Li2CuW2O8 (P-1): calculated and measured properties

Curie-Weiss temperature. Calculations give -6 K with r²SCAN+U. Experiment gives -12 K (roughly, from the susceptibility above 80 K, on a polycrystal).

Highest zone-center phonon (calculated without LO-TO splitting). Calculations give 895 cm⁻¹ with r2SCAN. In the lab it is 908 cm⁻¹ (powder, infrared absorption).

Volume. Calculations give 10.69 Å³/atom with r²SCAN+U, 11.38 Å³/atom with SevenNet-0 (machine-learned potential), 10.68 Å³/atom with r2SCAN, 10.09 Å³/atom with LDA+U, 11.36 Å³/atom with PET-OMat-S (machine-learned potential), 10.84 Å³/atom with HSE06 and 11.26 Å³/atom with PBE. In the lab it is 10.64 Å³/atom (diffraction).